Calculated properties

N substituting for S (site 1 of 3) in Cd5ZnS6 (P31m) (1 in 18) was studied in PBEsol, where its substitution energy equals 3.57 eV.
In experiments on Zr2Ga (I4/mcm), the volume is 20.39 Å³/atom (diffraction). Within r2SCAN+D3(BJ), Zr2Ga (P63/mmc) is found to have an average volume per atom of 19.6 A^3/atom.
Within PBEsol, Li14MnCuO9 (P3, trigonal) (remark: doubtful) is found to have a DOS spin polarization near EF of 55.13 %.
NiSbTe (001) (P2_13, cubic) (12.5 Å thick film) was studied in HSE06, where its density of electronic states g(E) within roughly 0.2 eV on either side of the Fermi level equals 0.332 states/eV per atom.
ordered Sc6IrTe0.5Se1.5 (P-6, hexagonal) was studied in PET-OMAD-S (machine-learned potential), where its G_VRH equals 37.48 GPa, its aggregate Young's modulus Y (VRH) equals 97.00 GPa, its Γ-point frequency of the computational cell's topmost phonon branch equals 275.5 cm⁻¹, its ΔH_mix relative to Sc6IrTe2 (P-62m) and Sc6IrSe2 (P-62m) equals 2.755 meV per atom, its Poisson's ratio νH in the Hill approximation equals 0.294 and its polycrystalline longitudinal sound velocity equals 4.642 km s⁻¹.
Ba2PdSn6 (P-3m1, trigonal) was studied in r2SCAN+SOC, where its density of electronic states g(E) within roughly 0.2 eV on either side of the Fermi level equals 0.357 states/eV per atom.
A thin (100)-oriented layer of VZnGa2 (thickness ≈ 9 Å, Ti substituted for the outermost V) was studied in HSE06, where its magnetic moment equals 0.38 μB/atom.
Within LDA, TiWCoPt (Pmmm, orthorhombic) is found to have a density of electronic states g(E) within roughly 0.4 eV on either side of the Fermi level of 0.913 states/eV per atom.
Within r²SCAN, Co_Ga in Mg2GaSbN4 (Pmn2_1, orthorhombic) (1 of 4 replaced) is found to have a cell length a of 6.568 Å, a b of 5.860 Å, a lattice constant c of 5.337 Å, a ⟨d⟩ from the doped site to its 4 NNs of 1.952 Å and an atomic volume change ΔΩ/Ω0 of 0.013 %.
TaMoRuPt (Pmmm, orthorhombic) was studied in PBEsol, where its density of electronic states g(E) within roughly 0.4 eV on either side of the Fermi level equals 0.751 states/eV per atom.
Within r²SCAN, a freestanding sheet of Ga3SeS2 (remark: doubtful) is found to have an EA of 3.53 eV.
Neutral He_i in PuCl3 (P6_3/m, hexagonal) (24-atom supercell, Pu-rich conditions) was studied in PET-OMat-S (machine-learned potential), where its formation energy E_f equals 0.17 eV.
Within PBEsol, the (100) surface of Ba2YO3F (P4/nmm) (4.3 Å film) is found to have an ionization potential of 3.86 eV.
Neutral Va_Sr in Sr2Pd4AuGa3 (P-4m2, tetragonal) (30 atoms per supercell, pure elements as reference) was studied in r2SCAN+SOC (remark: doubtful: it includes the strain energy of another functional's geometry), where its formation energy E_f equals 3.43 eV.
Ga_Sn (next to 4 Si) in SnGe2Si4 (Cm, monoclinic) (1 of 6 replaced) was studied in HSE06, where its theoretical largest energy gap near the Fermi level equals 0.411 eV and its theoretical E_gap (HOMO-LUMO) equals 0.000 eV.
Within AM05, Sc3RhAl3Si2 (P-62m, hexagonal) is found to have a density of electronic states g(E) within roughly 0.4 eV on either side of the Fermi level of 0.365 states/eV per atom.
Within OFR2, HfPt3Pd4 (Immm, orthorhombic) is found to have a density of electronic states g(E) within roughly 0.2 eV on either side of the Fermi level of 0.882 states/eV per atom.
chalcopyrite ZnGeSb2 was studied in r²SCAN, where its cell length a equals 6.129 Å and its lattice constant c equals 12.12 Å.
Neutral Va_Sn in La2SnGe2 (P4/mbm, tetragonal) (30 atoms per supercell) was studied in r²SCAN, where its mean radial displacement of the defect's first coordination shell (positive outward) equals -0.026 Å and its max. displacement of host atoms equals 0.083 Å.
Within r²SCAN, Fe_Co in BaCo2F6 (P-31m, trigonal) (1 of 6 replaced) is found to have an atomic volume change ΔΩ/Ω0 of 0.244 %.
Within HSE06, La4PdZn (101) (P4/mcc, tetragonal) (7.0 Å thick film) is found to have a theoretical energy gap of 0.00 eV.
Within r²SCAN, a neutral Si-on-Au antisite in BaAuIn2Si (I4mm) (25-atom cell) is found to have a density of electronic states g(E) within roughly 0.4 eV on either side of the Fermi level of 0.307 states/eV per atom.
The (11-20) surface of SrSn2As2 (R-3m) (8.4 Å film) was studied in HISS+SOC, where its theoretical energy gap equals 0.65 eV.
NaLi4NBr2 (11-20) (R-3m, rhombohedral) (5.7 Å thick film) was studied in PBEsol, where its ionization potential equals 3.37 eV.